DFT results

In<sub>2</sub>Ir<sub>2</sub>Sr [I4/mmm], (100) face, 6.7 Å film
functional: DFT-PBEsol
work function φ: 4.1 eV

Bi<sub>3</sub>SbO<sub>7</sub> [P-1], As replacing Bi (As<sub>Bi</sub>) (6-fold site), 1 in 12
functional: DFT-PBEsol
calculated max. energy gap near E<sub>F</sub>: 2.227 eV
calculated energy separation between the highest filled and lowest empty states: 2.227 eV
measured: undoped Bi3SbO7 (P-1): band gap 2.71 eV (powder, UV-vis diffuse reflectance)

LiKBr<sub>2</sub> [Cmcm], (010) face, 7.2 Å film
functional: hybrid DFT (HSE06)
ionisation energy: 7.4 eV

NiPdFeMn [P3m1]
functional: DFT-PBEsol
remark: doubtful
lattice constant a: 2.564 Å
lattice parameter c: 8.125 Å
calculated density: 9.905 g cm⁻³
average nearest-neighbor distance: 2.426 Å
minimum interatomic distance: 2.357 Å

LaSb<sub>2</sub> [P4/nmm], (100) face, 13.6 Å film
functional: N12
surface energy: 0.4 J m-2

Ag<sub>3</sub>ScAs<sub>2</sub>O<sub>7</sub>N [Cm], far pair
functional: optPBE-vdW
remark: doubtful: it includes the strain energy of another functional's geometry
energy of the pair relative to the two isolated defects: -0.542 eV

SnNi<sub>4</sub>Sr<sub>2</sub>As<sub>3</sub> [P-4m2], Bi replacing Sn (Bi<sub>Sn</sub>), 1 in 4
functional: DFT (r2SCAN)
substitutional energy: 0.6 eV

PtSnS [Pca21], (100) surface, 15.3 Å film
functional: DFT (r2SCAN)
electron affinity χ: 4.7 eV

β-CuCNS [P6<sub>3</sub>mc], vanadium replacing Cu, 1 in 8
functional: DFT (r2SCAN)
net magnetic moment of the simulation cell (spin only): 4.002 μB
maximum site-projected spin moment: 2.797 μB

FeRuCaSi<sub>2</sub> [I-4m2], Mo replacing Fe (Mo<sub>Fe</sub>), 1 in 5
functional: DFT (r2SCAN)
lattice constant a: 4.048 Å
lattice parameter c: 9.959 Å
doped-site bond distance d<sub>avg</sub>, averaged over the 4 nearest neighbours: 2.487 Å
ΔV<sub>atom</sub>/V<sub>atom</sub>: 1.580 %

B1 TaC, Al replacing Ta (Al<sub>Ta</sub>), 3.7% Al
functional: DFT (r2SCAN)
electronic density of states near the Fermi level (within about 0.4 eV): 0.285 states/eV per atom

AuCuLaGe<sub>2</sub> [I-4m2], (100) face, 10.7 Å film
functional: hybrid DFT (HSE06)
electronic density of states near the Fermi level (within about 0.2 eV): 0.290 states/eV per atom

Au4Al [P213], (001) surface, 10.4 Å film
functional: N12
electronic density of states near the Fermi level (within about 0.2 eV): 0.293 states/eV per atom

CoTeBr [Cm], Cl replacing Te (Cl<sub>Te</sub>), 1 in 12
functional: DFT (r2SCAN)
calculated max. energy gap near E<sub>F</sub>: 0.325 eV
calculated energy separation between the highest filled and lowest empty states: 0.000 eV

RhBa<sub>2</sub> [P4<sub>2</sub>/mnm], (001) face, 11.4 Å film
functional: r2SCAN+SOC
surface energy: 0.5 J m-2

AlGaN<sub>2</sub> [Cm]
functional: DFT (r2SCAN)
lattice constant a: 11.55 Å
b-axis lattice constant: 3.147 Å
lattice parameter c: 5.445 Å
lattice angle β of the conventional cell: 118.1 °

HgCd<sub>6</sub>Se<sub>3</sub>Te<sub>4</sub> [Imm2], Sb replacing Te (Sb<sub>Te</sub>) (site 1 of 4), 1 in 8
functional: r2SCAN+D3(BJ)-ATM
remark: doubtful: it includes the strain energy of another functional's geometry
substitutional energy: 1.8 eV

PbCa<sub>4</sub>Te<sub>5</sub> [I4/mmm], (110) face, 9.5 Å film
functional: r2SCAN+rVV10
surface energy: 0.4 J m-2

Nb7Pt [R-3m], neutral Nb vacancy (site 3 of 3), 32-atom cell
functional: DFT (r2SCAN)
average nearest-neighbor outward relaxation at the defect site: -0.070 Å
maximum host-atom displacement: 0.125 Å

GeS<sub>2</sub> [I-42d], Ir replacing Ge (Ir<sub>Ge</sub>), 1 in 10
functional: r2SCAN+rVV10
substitutional energy: 2.4 eV

Sn<sub>2</sub>InPd<sub>2</sub>RhY<sub>3</sub> [Amm2], (010) face, 19.9 Å film
functional: DFT-PBEsol
work function φ: 3.5 eV

SnIr<sub>2</sub>LaSb [P4/nmm], (100) face, 6.6 Å film
functional: DFT-PBEsol
work function φ: 4.0 eV

CuRh<sub>3</sub>Sc<sub>4</sub> [P4/mmm], (110) face, 11.2 Å film
functional: r2SCAN+SOC
remark: doubtful: it includes the strain energy of another functional's geometry
surface energy: 1.6 J m-2

MoWS<sub>2</sub>Se<sub>2</sub> [C2/m], 2D form, 1 layer
functional: HSEsol
remark: doubtful
ionisation energy: 5.6 eV

Cu<sub>4</sub>ScY<sub>5</sub> [P4/mmm]
functional: DFT-PBEsol
average volume per atom: 22 Å³/atom

GeSi3 [Pmmn], (001) surface, 10.9 Å film, hydrogen-capped
functional: HSE12
electron affinity χ: 3.4 eV

IrMoZrHf [F-43m]
functional: PBEsol+DMFT
calculated band gap E<sub>g</sub>: 0.0 eV

RhMg<sub>2</sub>Sr [R3m], Cd replacing Mg (Cd<sub>Mg</sub>) (site 1 of 2), 1 in 16
functional: DFT (r2SCAN)
electronic density of states near the Fermi level (within about 0.4 eV): 0.466 states/eV per atom

Sc2PTe2 [R-3m], sheet, 3 layers
functional: DFT (LDA)
work function φ: 5.7 eV

Al<sub>4</sub>InY<sub>5</sub> [P4/mmm], (110) face, 5.1 Å film
functional: DFT (LDA)
work function φ: 3.4 eV

Bi<sub>2</sub>Pd<sub>4</sub>Ba [P4<sub>2</sub>/mnm], neutral vacancy on the Bi sublattice (V<sub>Bi</sub>), 28-atom cell
functional: DFT (LDA)
electronic density of states near the Fermi level (within about 0.4 eV): 0.582 states/eV per atom

GaInSe<sub>2</sub> [Pmm2], Ge replacing Ga (Ge<sub>Ga</sub>) (site 2 of 2), 1 in 8
functional: r2SCAN+D3(BJ)
lattice constant a: 3.916 Å
b-axis lattice constant: 16.52 Å
lattice parameter c: 6.755 Å
doped-site bond distance d<sub>avg</sub>, averaged over the 4 nearest neighbours: 2.574 Å
ΔV<sub>atom</sub>/V<sub>atom</sub>: 0.393 %